DFT results

HSE06+D3 predicts that Te incorporated on the S sublattice (site 1 of 4) in SbS2 (C2/m, #12) (x_Te = 12.5%) has a theoretical largest spacing between adjacent energy levels near the Fermi level of 1.470 eV and a theoretical energy gap between occupied and unoccupied states of 1.470 eV.
When undoped NaAsS2 (P21/c) is measured, the band gap is 2.23 eV. DD-RSH-CAM predicts that a neutral missing Na atom in NaAsS2 (Cc, #9) (supercell of 32 atoms) has a theoretical largest spacing between adjacent energy levels near the Fermi level of 2.017 eV and a theoretical energy gap between occupied and unoccupied states of 0.000 eV.
As measured, Gd2O3 (Ia-3) has a band gap of 5.5 eV. DFT-HSE06 gives hexagonal gadolinium(III) oxide a theoretical largest spacing between adjacent energy levels near the Fermi level of 5.314 eV, a theoretical energy gap between occupied and unoccupied states of 5.314 eV and a largest atomic spin magnetic moment of 6.844 μ_B.
DFT-PBEsol gives Mg7ZnO8 (Cm) a theoretical largest spacing between adjacent energy levels near the Fermi level of 2.802 eV and a theoretical energy gap between occupied and unoccupied states of 2.802 eV.
DFT-HSE06 gives Si incorporated on the Al sublattice (site 2 of 2) in indium gallium aluminum phosphide InGaAl2P4 (I-4, #82) (substitution level 1/10) a theoretical largest spacing between adjacent energy levels near the Fermi level of 2.255 eV and a theoretical energy gap between occupied and unoccupied states of 0.000 eV.
B3LYP gives the indium gallium phosphide InGa2P3 (Pm, #6) a theoretical largest spacing between adjacent energy levels near the Fermi level of 2.203 eV and a theoretical energy gap between occupied and unoccupied states of 2.203 eV.
When ZnS (P63mc) is measured, the band gap is 3.91 eV (2H, 2 K, gap at Gamma). DFT-HSE06 gives wurtzite zinc(II) sulfide a theoretical largest spacing between adjacent energy levels near the Fermi level of 3.349 eV and a theoretical energy gap between occupied and unoccupied states of 3.349 eV.
DFT (LDA) predicts that neutral Ag on the Zr site in CsRbAg2ZrTe4 (P2, #3) (supercell of 36 atoms) has a theoretical largest spacing between adjacent energy levels near the Fermi level of 1.452 eV and a theoretical energy gap between occupied and unoccupied states of 0.000 eV.
DFT-HSE06 predicts that Rb incorporated on the Sr sublattice (5-fold site) in strontium tin oxide Sr3Sn2O7 (Cmcm, #63) (substitution level 1/6) has a theoretical largest spacing between adjacent energy levels near the Fermi level of 3.445 eV, a theoretical energy gap between occupied and unoccupied states of 0.000 eV, a net spin magnetization integrated over the cell of 1 μ_B and a largest atomic spin magnetic moment of 0.187 μ_B.
In experiments on undoped BaSi2 (orthorhombic BaSi2 type, Pnma), the band gap is 1.3 eV (300 K, indirect). DFT-HSE06 gives Zn incorporated on the Si sublattice (site 1 of 3) in orthorhombic barium disilicide (Pnma, #62) (substitution level 1/32) a theoretical largest spacing between adjacent energy levels near the Fermi level of 1.010 eV and a theoretical energy gap between occupied and unoccupied states of 1.010 eV.
In experiments on SrSnO3 (Pnma), the optical gap is 3.88 eV (298 K, direct allowed, undoped sample, UV-visible absorption). DFT-r2SCAN predicts that strontium stannate (Imma, #74) has a theoretical largest spacing between adjacent energy levels near the Fermi level of 2.604 eV and a theoretical energy gap between occupied and unoccupied states of 2.604 eV.
Experiment gives NiWO4 (P2/c) an optical gap of 3.0 eV (from a Tauc plot that assumes an indirect gap, at room temperature, by optical absorption, on a platelet of compacted powder) and an ordered moment of 2.25 μB (single crystal, for Ni, single-crystal neutron diffraction). DFT-HSE06 gives NiWO4 (P2/c) (remark: not the ground state) a theoretical largest spacing between adjacent energy levels near the Fermi level of 3.439 eV, a theoretical energy gap between occupied and unoccupied states of 3.439 eV and a largest atomic spin magnetic moment of 1.731 μ_B.
In the lab, undoped LaVO3 (Pnma) shows an optical gap of 1.0 eV (indirect absorption edge, approximate). CAM-B3LYP predicts that Cl substituting for O (5-fold site) in LaVO3 (Pnma) (1 in 24) (remark: not the ground state) has a theoretical largest spacing between adjacent energy levels near the Fermi level of 5.036 eV, a theoretical energy gap between occupied and unoccupied states of 5.036 eV, a net spin magnetization integrated over the cell of 17 μ_B and a largest atomic spin magnetic moment of 2.228 μ_B.
evGW0@r²SCAN predicts that neutral Ga on the Y site (site 1 of 2) in yttrium gallium oxide YGaO3 (C2/c, #15) (supercell of 40 atoms) has a theoretical largest spacing between adjacent energy levels near the Fermi level of 5.111 eV and a theoretical energy gap between occupied and unoccupied states of 5.111 eV.
LC-ωPBE predicts that B5P2As2Sb (Imm2) has a theoretical largest spacing between adjacent energy levels near the Fermi level of 5.538 eV and a theoretical energy gap between occupied and unoccupied states of 5.538 eV.
Measurements on undoped Sc2S3 (Fddd) find a band gap of 2.78 eV. DD-RSH-CAM predicts that neutral O in an interstitial position in scandium sesquisulfide (C2/c, #15) (supercell of 30 atoms) has a theoretical largest spacing between adjacent energy levels near the Fermi level of 2.481 eV and a theoretical energy gap between occupied and unoccupied states of 2.481 eV.
r²SCAN+rVV10 gives Cd incorporated on the Zn sublattice (site 3 of 4) in Zn6SSe5 (Pmm2, #25) (substitution level 1/24) a theoretical largest spacing between adjacent energy levels near the Fermi level of 1.814 eV and a theoretical energy gap between occupied and unoccupied states of 1.814 eV.
DD-RSH-CAM predicts that Mn2GeI6 (P-31m) (remark: not the ground state; doubtful: the step to a band edge, which was taken from another method's bands, may not hold here) has a theoretical largest spacing between adjacent energy levels near the Fermi level of 4.247 eV and a theoretical energy gap between occupied and unoccupied states of 4.247 eV.
DFT-HSE06 predicts that Te incorporated on the P sublattice (site 1 of 2) in Al5P2As2Sb (Cm, #8) (substitution level 1/10) has a theoretical largest spacing between adjacent energy levels near the Fermi level of 1.451 eV and a theoretical energy gap between occupied and unoccupied states of 0.000 eV.
DFT (LDA) gives Sb substituting for Te (site 2 of 2) in W2Se3Te (P3m1) (16.7% Sb) a theoretical largest spacing between adjacent energy levels near the Fermi level of 0.856 eV and a theoretical energy gap between occupied and unoccupied states of 0.000 eV.
r²SCAN+D3(BJ) gives As incorporated on the Se sublattice (site 5 of 8) in gallium aluminum selenide Ga3AlSe4 (P3m1, #156) (substitution level 1/24) a theoretical largest spacing between adjacent energy levels near the Fermi level of 0.650 eV and a theoretical energy gap between occupied and unoccupied states of 0.000 eV.
rVV10 gives Sn2Ge3Te5 (R3m) a theoretical largest spacing between adjacent energy levels near the Fermi level of 0.514 eV and a theoretical energy gap between occupied and unoccupied states of 0.514 eV.
DFT-HSE06 predicts that a neutral O vacancy (next to 1 Pb and 2 Ti) in TiPbO4 (I41md) (24-atom cell) has a theoretical largest spacing between adjacent energy levels near the Fermi level of 2.114 eV and a theoretical energy gap between occupied and unoccupied states of 2.114 eV.
Experiment gives undoped AlN (wurtzite, P63mc) a band gap of 6.2 eV (298 K). evGW@r²SCAN gives Ga incorporated on the Al sublattice in aluminum nitride (P42/mnm, #136) (substitution level 1/32) a theoretical largest spacing between adjacent energy levels near the Fermi level of 5.993 eV and a theoretical energy gap between occupied and unoccupied states of 5.993 eV.
DFT-HSE06 predicts that neutral H in an interstitial position in cesium silver carbide CsAgC2 (P42/mmc, #131) (supercell of 32 atoms) has a theoretical largest spacing between adjacent energy levels near the Fermi level of 2.318 eV, a theoretical energy gap between occupied and unoccupied states of 1.178 eV, a net spin magnetization integrated over the cell of 1 μ_B and a largest atomic spin magnetic moment of 0.224 μ_B.
DFT-HSE06 gives the scandium vanadium oxide Sc2VO5 (I-4, #82) (remark: doubtful) a theoretical largest spacing between adjacent energy levels near the Fermi level of 1.890 eV.
DFT-HSE06 predicts that Rb12Zn6PTe11 (P1, #1) has a theoretical largest spacing between adjacent energy levels near the Fermi level of 1.364 eV, a theoretical energy gap between occupied and unoccupied states of 1.324 eV and a largest atomic spin magnetic moment of 0.466 μ_B.
Experimentally, WO3 (monoclinic) has a band gap of 2.6 eV (approximate value). rSCAN predicts that tetragonal tungstic oxide (P4/nmm, #129) has a theoretical largest spacing between adjacent energy levels near the Fermi level of 0.912 eV and a theoretical energy gap between occupied and unoccupied states of 0.912 eV.
DD-RSH-CAM predicts that Co incorporated on the Mg sublattice in magnesium aluminum oxide spinel (Fd-3m, #227) (substitution level 1/8) has a theoretical largest spacing between adjacent energy levels near the Fermi level of 8.871 eV, a theoretical energy gap between occupied and unoccupied states of 8.871 eV, a net spin magnetization integrated over the cell of 3 μ_B and a largest atomic spin magnetic moment of 2.726 μ_B.
MVS predicts that a neutral missing O atom (next to 2 Ge and 1 Ti) in TiGeO4 (Pmc21, #26) (supercell of 24 atoms) has a theoretical largest spacing between adjacent energy levels near the Fermi level of 2.285 eV and a theoretical energy gap between occupied and unoccupied states of 2.285 eV.
DFT-HSE06 gives a neutral missing F atom (site 2 of 3) in chromium oxide trifluoride (P41, #76) (supercell of 40 atoms) a theoretical largest spacing between adjacent energy levels near the Fermi level of 2.606 eV, a theoretical energy gap between occupied and unoccupied states of 2.606 eV and a net spin magnetization integrated over the cell of 9 μ_B.
PBE0 gives a neutral missing As atom (site 2 of 4) in In4GaAs4Sb (Imm2, #44) (supercell of 30 atoms) a theoretical largest spacing between adjacent energy levels near the Fermi level of 0.339 eV and a theoretical energy gap between occupied and unoccupied states of 0.000 eV.